Calculations on Ruddlesden-Popper Sr3Ti2O7 with 2 La_Sr + 2 Al_Ti in a supercell of 2 formula units (lowest arrangement found, stress-free, space group Cmcm, the ideal Ruddlesden-Popper cell's axes a ≤ b) with LDA (remark: not checked against measurements) yield a cell length a of 3.782 Å, a unit cell parameter b of 3.782 Å, a c-axis length of 19.968 Å, a Vf.u. of 142.79 Å³ and an average cation–anion–cation bond angle between linked octahedra of 174.1 degrees.
With r²SCAN+rVV10, we obtain for GaN in the flat-layer P6_3/mmc-type hexagonal structure (planarity imposed), 33.3% of cation sites occupied by In (clamped to the wurtzite phase's (0001) plane at -3% biaxial strain, one quasi-random Ga32In16N48 cell) (remark: not checked against measurements) an a-axis lattice parameter of 3.197 Å and a unit-cell parameter c of 6.054 Å.
Calculations on (Mg, Si)-codoped w-AlN with Mg on 8.33% and Si on 8.33% of cation sites ((0001) film at +2% biaxial strain, one quasi-random Al40Mg4Si4N48 cell) with r²SCAN (remark: not checked against measurements) yield an a-axis lattice parameter of 3.175 Å and a unit-cell parameter c of 4.930 Å.
Calculations on Si-doped layered hexagonal Al0.75Sc0.25N with charge-compensating cation vacancies (Si on 6.25%, vacancies on 2.08% of cation sites), layers held flat (stress-free, one quasi-random Al32Sc12Si3N48 cell) with LDA (remark: not checked against measurements) yield an a-axis lattice parameter of 3.363 Å and a unit-cell parameter c of 4.204 Å.
Calculations on zb-GaN:Ca,Ta with Ca on 4.17% and Ta on 2.08% of cation sites (stress-free, one quasi-random Ga45Ca2TaN48 cell) with r²SCAN+rVV10 (remark: not checked against measurements) yield an a-axis lattice parameter of 4.528 Å.
With r²SCAN, we obtain for Pt5SnP [P4/mmm] (remark: the lattice has imaginary phonons at 295 K in one or more functionals) an a-axis length of 3.957 Å and a c-axis length of 7.104 Å.
With r²SCAN, we obtain for LuPt [Pnma] (axes b < c < a) an a-axis length of 6.844 Å, a unit-cell parameter b of 4.420 Å and a c-axis length of 5.469 Å.
Calculations on AlN in the flat-layer P6_3/mmc-type hexagonal structure (planarity imposed), 16.7% of cation sites occupied by In (stress-free, one quasi-random Al40In8N48 cell) with r²SCAN+rVV10 (remark: not checked against measurements) yield an a-axis lattice parameter of 3.356 Å and a unit-cell parameter c of 4.327 Å.
Calculations on ferroelectric Pca21-phase HfO2 with uncompensated V_O (3.12% of O sites) ((001) film at 0% biaxial strain, Hf32O62 cell) with LDA (remark: not checked against measurements) yield an a-axis lattice parameter of 5.182 Å, a b-axis lattice parameter of 4.974 Å and a unit-cell parameter c of 4.976 Å.
Calculations on GaN in the flat-layer P6_3/mmc-type hexagonal structure (planarity imposed), 16.7% of cation sites occupied by Lu (clamped to the wurtzite phase's (0001) plane at 0% biaxial strain, one quasi-random Ga40Lu8N48 cell) with LDA (remark: not checked against measurements) yield an a-axis lattice parameter of 3.238 Å and a unit-cell parameter c of 4.987 Å.
With r²SCAN+rVV10, we obtain for AlN in the flat-layer P6_3/mmc-type hexagonal structure (planarity imposed), 8.33% of cation sites occupied by Gd (clamped to the wurtzite phase's (0001) plane at +2% biaxial strain, one quasi-random Al44Gd4N48 cell) (remark: not checked against measurements) an a-axis lattice parameter of 3.232 Å and a unit-cell parameter c of 4.441 Å.
Calculations on polar orthorhombic (Pca21) ZrO2 with Nb on 12.5% of the cation sites and N on 6.25% of the anion sites (stress-free, one quasi-random Zr28Nb4O60N4 cell) with r²SCAN+rVV10 (remark: not checked against measurements) yield an a-axis lattice parameter of 5.260 Å, a b-axis lattice parameter of 5.038 Å and a unit-cell parameter c of 5.074 Å.
With RPBE, we obtain for CaNi2Ge2 [I4/mmm] an a-axis length of 4.1449 Å and a c-axis length of 10.1247 Å.
With LDA, we obtain for rutile TiO2 ((110) film at +0.5% biaxial strain, space group Imma, the ideal rutile cell's axes a ≤ b) (remark: not checked against measurements; its symmetry isn't settled) a cell length a of 4.558 Å, a unit cell parameter b of 4.558 Å, a c-axis length of 2.934 Å, a Vf.u. of 30.48 Å³ and a maximum absolute deviation of the lattice angles α, β, γ from 90° of 0.4 degrees.
With r²SCAN, we obtain for rock-salt Zn0.67Mg0.33O with 2.08% Ti substitution and 2.08% compensating cation vacancies (both per cation site) (stress-free, one quasi-random Zn30Mg16TiO48 cell) (remark: not checked against measurements) an a-axis lattice parameter of 4.246 Å.
With r²SCAN, we obtain for CuNiSb2 [P-3m1] an a-axis length of 4.063 Å and a c-axis length of 5.1103 Å. Experiment gives it a = 4.057, c = 5.134 Å (300 K, synchrotron powder XRD).
With r²SCAN+rVV10, we obtain for rutile TiO2 with 2 Y for Ti and 2 F for O in 8 formula units (lowest arrangement found, stress-free, space group P1, the ideal rutile cell's axes a ≤ b) (remark: not checked against measurements; the rutile cell is partly reconstructed) a cell length a of 4.816 Å, a unit cell parameter b of 4.871 Å, a c-axis length of 3.053 Å, a Vf.u. of 35.53 Å³ and a maximum absolute deviation of the lattice angles α, β, γ from 90° of 7.1 degrees.
Calculations on Pd3Pb2Te2 [Pmmn] (axes a < c < b) with r²SCAN yield an a-axis length of 5.996 Å, a unit-cell parameter b of 8.666 Å and a c-axis length of 6.601 Å. In experiments on it, a = 5.938, b = 8.599, c = 6.317 Å (diffraction, on the paper's own axes).
Calculations on indium- and tungsten-doped TiO2 anatase (2 In and 1 W in place of titanium in 8 formula units) (lowest arrangement found, stress-free, space group P1, the ideal anatase cell's axes a ≤ b) with LDA (remark: not checked against measurements) yield a cell length a of 3.796 Å, a unit cell parameter b of 3.819 Å, a c-axis length of 9.937 Å, a Vf.u. of 36.01 Å³ and a maximum absolute deviation of the lattice angles α, β, γ from 90° of 0.5 degrees.
With r²SCAN+rVV10, we obtain for gallium-doped zinc blende Al0.83Sc0.17N, 8.33 at.% on the cation sublattice (stress-free, one quasi-random Al36Sc8Ga4N48 cell) an a-axis lattice parameter of 4.458 Å.
Calculations on (Zn, W)-codoped w-AlN with Zn on 6.25% and W on 2.08% of cation sites (stress-free, one quasi-random Al44Zn3WN48 cell) with GGA-PBEsol (remark: not checked against measurements) yield an a-axis lattice parameter of 3.131 Å and a unit-cell parameter c of 5.001 Å.
With r²SCAN, we obtain for a random fcc Ag0.75Au0.25 alloy an a-axis lattice constant of 4.108 Å, an average Ag-Ag bond length of 2.904 Å, an average silver-gold bond length of 2.904 Å and an average Au-Au bond length of 2.916 Å.
With GGA-PBEsol, we obtain for the perovskite phase of SrTiO3 (stress-free, space group R3c, pseudocubic axes a ≤ b ≤ c) (remark: its symmetry isn't settled) a cell length a of 3.892 Å, a unit cell parameter b of 3.892 Å, a c-axis length of 3.894 Å and a Vf.u. of 58.99 Å³.
With r²SCAN, we obtain for La- and Mo-codoped o-HfO2 (Pca2₁), La at 12.5% and Mo at 6.25% of the cation sublattice (stress-free, one quasi-random Hf26La4Mo2O64 cell) (remark: not checked against measurements) an a-axis lattice parameter of 5.354 Å, a b-axis lattice parameter of 5.118 Å and a unit-cell parameter c of 5.139 Å.